Calculated properties

DFT (PBEsol) predicts that Mn2SeSO8 (Amm2, orthorhombic) has an average volume per atom of 12.5 A^3/atom.

TPSS gives CaHf11Al4N4 (Cm) an electronic density of states near the Fermi level (within about 0.4 eV) of 0.520 states/eV per atom.

hybrid DFT (HSE06) gives an As atom occupying a S lattice site (site 1 of 3) in wurtz-stannite Ag2CdSiS4 (1 out of 16) (remark: doubtful: it includes the strain energy of another functional's geometry) a substitution energy E_sub of 1.80 eV.

DFT (PBEsol) predicts that InP (P42/mnm, tetragonal) has an E_form of -0.14 eV per atom. When InP (F-43m) is measured, the formation enthalpy is -88.7 kJ/mol (298 K).

DFT (PBEsol) predicts that a (001) thin film of Sc2N (~7 Å thick, outermost Sc replaced by Al) has an average nearest-neighbor distance ⟨dNN⟩ of 2.197 Å, a thickness between the outermost atoms of 4.602 Å and a substituent–host NN distance in the slab of 2.239 Å.

DFT (r2SCAN) predicts that Sn substituting for In in SrHg2In2 (I4/mmm) (1 in 10) has a lattice parameter along the a axis of 4.591 Å, a lattice parameter c of 12.97 Å, a ⟨dNN⟩ (dopant site, 8-fold coordination) of 3.127 Å and a volumetric strain based on volume per atom of -0.006 %.

mBEEF gives Ta3Pd(100) (Cmmm, orthorhombic) (film thickness 5.2 Å) a calculated Eg of 0.00 eV.

HSE03 predicts that a neutral Ti-site vacancy (site 3 of 3) in Ti5TaAl2C4 (P-3m1, trigonal) (48-atom host supercell) has an electronic density of states near the Fermi level (within about 0.4 eV) of 0.305 states/eV per atom.

MS1 gives In2Al2NAs3 (Amm2, orthorhombic) an electronic density of states near the Fermi level (within about 0.4 eV) of 0.168 states/eV per atom.

rev-vdW-DF2 predicts that a neutral Ta-site vacancy in HfTaSe4 (P-3m1, trigonal) (36-atom host supercell) has an electronic density of states near the Fermi level (within about 0.4 eV) of 0.376 states/eV per atom.

hybrid DFT (HSE06) predicts that the (100) surface of CaRuIrSi2 (I-4m2) (4.1 Å film) (remark: doubtful: it includes the strain energy of another functional's geometry) has a surface energy γ of 2.09 J m-2.

hybrid DFT (HSE06) predicts that Zr4AuAg (P4/mmm, tetragonal) has a calculated Eg of 0.00 eV.

HISS gives AgZn2GaO4(100) (I-42m, tetragonal) (film thickness 9.6 Å) a conduction band minimum below the vacuum level of 5.59 eV.

DFT (PBEsol) predicts that Ca2CrSbO6 (P21/c) has an isotropic shear modulus μ (Hill approximation) of 91.11 GPa, a Young's modulus E in the Hill approximation of 232.0 GPa, a largest on-site spin moment of 2.466 μB, a Poisson's ratio (Hill) of 0.274, a longitudinal sound velocity vl (polycrystalline) of 7.561 km/s and an aggregate shear-wave velocity VS of 4.222 km/s. Measurements on it find an ordered moment of 2.564 μB (for Cr, 2 K, neutron powder diffraction).

DFT (PBEsol) gives BaPbF6(11-20) (R-3, rhombohedral) (film thickness 3.7 Å) a calculated Eg^dir of 3.669 eV.

DD-r²SCANH gives Ru substituting for Be in wurtzite BeO (P63mc) (5.56% Ru) (remark: doubtful: the run may have ended in a false, metastable or unconverged electronic or spin state) a calculated largest energy gap near the Fermi level of 2.322 eV and a calculated occupied-unoccupied gap of 0.000 eV. When undoped BeO (P63mc) is measured, the band gap is 10.59 eV (ground-state structure, not zinc-blende; at Γ).